{"compound": "Ti2InN", "space_group": "P63/mmc", "method": "DFT-r2SCAN", "rigidity modulus [GPa]": 97, "Young's modulus [GPa]": 239}
{"compound": "BaCa2Sn3Te3O18", "space_group": "P312", "system": "temperature: 300", "method": "Boltzmann equation in r²SCAN", "BTE-calculated mean phonon thermal conductivity κ_ph at 300 K using the r²SCAN functional [W/mK]": 5.78, "smallest principal value of the lattice thermal conductivity tensor at 300 K calculated with the r²SCAN functional [W/mK]": 2.60, "maximum-to-minimum directional phonon thermal conductivity ratio at 300 K from the r²SCAN functional": 2.8, "mode-averaged phonon linewidth normalized by frequency at 300 K with the r2SCAN meta-GGA [%]": 1.0, "fraction of the phonon thermal conductivity carried by interband tunneling at 300 K (r2SCAN BTE) [%]": 4.70}
{"compound": "La2Po5O13", "space_group": "I-4m2", "method": "DFT-HSE06", "high-frequency dielectric constant ε_∞": 5.93, "min. optical phonon freq. (Γ point) [1/cm]": -149, "highest Γ-point phonon frequency including LO–TO splitting [1/cm]": 574}
{"compound": "Cs4OAt2", "space_group": "Pbam", "method": "r²SCAN+rVV10", "calculated E_g (direct) [eV]": 1.78}
{"compound": "PtSi2O5", "space_group": "Pnma", "method": "DFT-HSE06", "volume [A^3/atom]": 16.4}
{"compound": "NiTe2O5", "space_group": "Pnma", "system": "double counting: following, kelvin: 600", "method": "r²SCAN+DMFT at 600 K", "smaller of the magnetic-ion shares of the valence and conduction band edge states in DMFT, taken as 0 when no gap exists or a wide band sets it [%]": 1}
{"compound": "LiHoSe2", "space_group": "R-3m", "system": "carriers: electrons", "method": "full matrix elements in PBEsol, on HSE06's bands", "μ_e from full e–ph matrix elements [cm²/(V s)]": 78}
{"compound": "HfTiO4", "space_group": "Cmmm", "method": "DFT-HSE06", "calculated E_g (direct) [eV]": 3.95, "calculated density [g cm⁻³]": 7.04, "experimental value": "HfTiO4 (Pbcn): density = 7.21 g/cm³"}
{"compound": "Cu2HgSnTe4 (112) surface", "space_group": "I-4", "method": "r²SCAN+rVV10", "γ_surf [J/m²]": 0.44}
{"compound": "HgGaAlGeP4", "space_group": "P21", "method": "DFT-HSE06", "calculated E_g (direct) [eV]": 2.03, "calculated fundamental gap including spin–orbit effects [eV]": 1.90, "calculated density [g cm⁻³]": 4.81, "energy relative to the most stable decomposition products [meV per atom]": 8}
{"compound": "wurtzite GaN (10-10) surface", "space_group": "P6_3mc", "method": "DFT-r2SCAN", "γ_surf [J/m²]": 1.87}
{"compound": "ScAl2", "space_group": "P6_3/mmc", "method": "anisotropic Eliashberg theory in r²SCAN", "anisotropic Migdal–Eliashberg critical temperature T_c calculated with r²SCAN [K]": 0.0, "experimental value": "ScAl2 (C15 (Cu2Mg type), Fd-3m): superconducting temperature = 1.02 K"}
{"compound": "Ga26O3N21", "space_group": "Pm", "method": "DFT-r2SCAN", "rigidity modulus [GPa]": 88, "Young's modulus [GPa]": 226}
{"compound": "BaSr4MoN4", "space_group": "P4/nbm", "method": "DFT-r2SCAN", "calculated density [g cm⁻³]": 4.13, "energy relative to the most stable decomposition products [meV per atom]": 71, "cohesive energy (E_coh) [eV/atom]": 4.23, "total DOS at the Fermi energy [per eV per atom]": 0.27}
{"compound": "WRe2N", "space_group": "P-6m2", "method": "DFT-PBEsol", "calculated density [g cm⁻³]": 19.14, "energy relative to the most stable decomposition products [meV per atom]": 50, "total DOS at the Fermi energy [per eV per atom]": 0.39}
{"compound": "monoclinic LiVO3", "method": "DFT-r2SCAN", "calculated density [g cm⁻³]": 3.03, "cohesive energy (E_coh) [eV/atom]": 5.48, "experimental value": "density = 3.005 g/cm³ (single crystal, Archimedes)"}
{"compound": "Ag2ZnTiTe4", "space_group": "I-42m", "system": "temperature: 600, bands: hse06, carriers: holes, doping: 19", "method": "AMSET without the carriers' screening of phonons (r²SCAN's bands fitted to HSE06's, with spin-orbit coupling)", "Seebeck coefficient calculated with AMSET at 600 K and a hole concentration of 10¹⁹ cm⁻³ [μV K⁻¹]": 426, "peak thermoelectric power factor (PF) for holes calculated with AMSET at 600 K [μW/(cm K²)]": 11.1, "p-type PF_max (AMSET, best axis, 600 K) [μW/(cm K²)]": 16.5, "p-type power factor anisotropy at 600 K (AMSET, best-axis peak over worst-axis value at the same doping)": 49.9, "peak p-type ZT at 600 K with an assumed lattice thermal conductivity": 0.53}
{"compound": "α-CdP2", "method": "r²SCANh", "remark": "without LO-TO splitting", "highest-frequency Γ mode without LO–TO splitting [1/cm]": 474, "experimental value": "CdP2 (P43212): highest zone-centre phonon = 465.7 cm⁻¹ (single crystal, infrared reflectance)"}
{"compound": "C2ON2 (011) surface", "space_group": "Pbcn", "method": "DFT-r2SCAN", "γ_surf [J/m²]": 0.49}
{"compound": "AgCuHgZnBr6", "space_group": "P222_1", "method": "r²SCAN+rVV10", "net spin moment [μ_B/atom]": 0.00}
{"compound": "Mg10N", "space_group": "C2/m", "method": "DFT-r2SCAN", "intrinsic (phonon-limited) resistivity along the easy transport direction at 300 K [uOhm cm]": 8.89}
{"compound": "BaCeAs2", "space_group": "Fd-3m", "system": "temperature: 600, bands: hse06, carriers: holes, doping: 19", "method": "phonons at Γ and the response to a field (r²SCAN+rVV10)", "zero-frequency dielectric constant ε(0) given to AMSET": 29.6, "effective POP energy [meV]": 24}
{"compound": "Ir6Bi5S2", "space_group": "R-3m", "method": "DFT-r2SCAN", "volume [A^3/atom]": 21.6}
{"compound": "Ca2HgAsP", "space_group": "Cmc2_1", "system": "temperature: 300", "method": "Boltzmann equation in PET-MAD, on a structure that the potential relaxed and DFT didn't", "average κ_L at 300 K (MLIP, BTE) [W/mK]": 0.75, "phonon thermal conductivity in the direction of highest conductivity at 300 K from Boltzmann transport calculations with an ML potential [W/mK]": 0.92, "lattice contribution to the thermal conductivity at 300 K, minimized over direction (Boltzmann equation, ML interatomic potential) [W/mK]": 0.54, "max/min LTC anisotropy at 300 K (MLIP-BTE)": 1.70, "direction-averaged LTC in the isotopically pure limit at 300 K (MLP-based phonon BTE) [W/mK]": 0.75, "phonon ⟨Γ/ω⟩ at 300 K (MLIP, BTE) [%]": 5.20}